In experiments on RbGeCl3 (P21/m), the optical gap is 3.9 eV (powder, UV-visible absorption edge).
Task: estimate the HSE06 result for RbGeCl3 (rubidium germanium chloride) [Pmn21, #31].
Answer: theoretical Eg 4.25 eV